First-principles data

| Crystal | Space group | Functional | Result | observed |
|---|---|---|---|---|
| C10H22O4 | P21/c | HSE06 | theoretical smallest valence-to-conduction band separation at the same k-point 7.57 eV; theoretical E_gap with SO coupling 7.44 eV | - |
| Bi2Sn2Te2S3 | P-3m1 | r2SCAN+rVV10 | theoretical smallest valence-to-conduction band separation at the same k-point 0.22 eV; theoretical E_gap with SO coupling 0.09 eV | - |
| V2IBr3 | C2/m | HSE06 | theoretical smallest valence-to-conduction band separation at the same k-point 3.97 eV; theoretical E_gap with SO coupling 3.84 eV | - |
| Ca2CeZrAs4 | P2/m | HSE06 | theoretical smallest valence-to-conduction band separation at the same k-point 0.30 eV; theoretical E_gap with SO coupling 0.25 eV; theoretical SOC-corrected minimum direct gap 0.25 eV | - |
| C26H34O8 | P1 | HSE06 | theoretical smallest valence-to-conduction band separation at the same k-point 4.50 eV; theoretical E_gap with SO coupling 4.50 eV | - |
| C15H14BrNO3 | P-1 | HSE06 | theoretical smallest valence-to-conduction band separation at the same k-point 3.59 eV; theoretical E_gap with SO coupling 3.55 eV | - |
| Al2Si2O7 | C2/m | HSE06 | theoretical smallest valence-to-conduction band separation at the same k-point 7.30 eV; theoretical E_gap with SO coupling 7.30 eV | - |
| Sr2CaMoO6 | P21/c | GW (G0W0@r2SCAN) | theoretical smallest valence-to-conduction band separation at the same k-point 4.29 eV; QP renormalization factor Z_VBM 0.73; QP renormalization factor Z_CBM 0.78; theoretical E_gap with SO coupling 4.27 eV; theoretical SOC-corrected minimum direct gap 4.29 eV | band gap 2.7 eV (powder, diffuse reflectance) |
| infinite-layer SrCuO2 | - | HSE06 | theoretical smallest valence-to-conduction band separation at the same k-point 2.71 eV | SrCuO2 (Cmcm): optical gap 1.42 eV (roughly, for light polarised along the Cu–O chains, at 300 K, by optical absorption and photoreflectance, on a single crystal) |
| KMgUCl6 | P-31c | HSE06 | theoretical smallest valence-to-conduction band separation at the same k-point 3.27 eV | - |
| Ba2Y(BO3)2Cl | P21/m | HSE06 | theoretical smallest valence-to-conduction band separation at the same k-point 5.91 eV; theoretical E_gap with SO coupling 5.81 eV | - |
| AgMgF3 | R-3 | HSE06 | theoretical smallest valence-to-conduction band separation at the same k-point 3.99 eV; theoretical E_gap with SO coupling 3.91 eV | - |
| NiCr2PaO8 | I-4m2 | HSE06 | theoretical smallest valence-to-conduction band separation at the same k-point 1.89 eV; theoretical E_gap with SO coupling 1.88 eV | - |
| AgZn2AlO4 | I-42m | HSE06 | theoretical smallest valence-to-conduction band separation at the same k-point 2.43 eV; theoretical E_gap with SO coupling 1.88 eV | - |
| Ra2ZnPoO6 | Fm-3m | HSE06 | theoretical smallest valence-to-conduction band separation at the same k-point 0.59 eV; theoretical E_gap with SO coupling 0.60 eV; theoretical SOC-corrected minimum direct gap 0.60 eV | - |
| Pb5SnSe6 | C2/m | r2SCAN+rVV10 | theoretical smallest valence-to-conduction band separation at the same k-point 0.29 eV; theoretical E_gap with SO coupling 0.10 eV | - |